C28H26Si2 (P-1): theory against experiment

Volume. Calculations give 10.65 Å³/atom with HSE06+D3, 10.77 Å³/atom with SevenNet-0+D3(BJ) (machine-learned potential), 10.32 Å³/atom with r2SCAN+rVV10 and 10.42 Å³/atom with r2SCAN+D3(BJ). In the lab it is 11.02 Å³/atom (296 K, diffraction).